First-principles data

WC-type WN
functional: MACE-MPA-0 (machine-learned potential)
cell volume per atom: 10 Å³/atom
expt.: volume 10.23 Å³/atom (diffraction)

trigonal Hf2SnS4Se2 (No. 156), under 0.5 GPa pressure
functional: r2SCAN+D3(BJ)
cell volume per atom: 23 Å³/atom

orthorhombic Cs3Na6SbAs2O12 (No. 23)
functional: hybrid DFT (HSE06)
cell volume per atom: 18 Å³/atom

MoMnAs (P4/nmm)
functional: PET-OMat-S (machine-learned potential)
remark: not the ground state
cell volume per atom: 16 Å³/atom

monoclinic InGeS3 (No. 12)
functional: PET-OMat-S+D3(BJ) (machine-learned potential)
cell volume per atom: 22 Å³/atom

orthorhombic NbTa2Ge2Si4 (No. 42)
functional: vdW-DF3-opt1
cell volume per atom: 15 Å³/atom

orthorhombic Au3Li4 (No. 71)
functional: DFT (PBEsol)
cell volume per atom: 15 Å³/atom

monoclinic AsFBr2 (No. 8)
functional: r2SCAN+D3(BJ)
cell volume per atom: 29 Å³/atom

orthorhombic MnFe5GeGa (No. 38), under uniaxial strain of +1.5% in the [010] direction
functional: DFT (PBEsol)
cell volume per atom: 11 Å³/atom

rhombohedral RaNiCl6 (No. 166)
functional: hybrid DFT (HSE06)
cell volume per atom: 26 Å³/atom

trigonal Cd5Hg3S8 (No. 156), +1.6% isotropic strain within the (11-20) plane
functional: Stillinger-Weber (force field)
cell volume per atom: 25 Å³/atom

triclinic CF5NS2 (No. 2), under 4.5 GPa pressure
functional: r2SCAN+D3(BJ)
cell volume per atom: 12 Å³/atom
expt.: CF5NS2 (P-1) at ambient pressure: volume 15.72 Å³/atom (diffraction)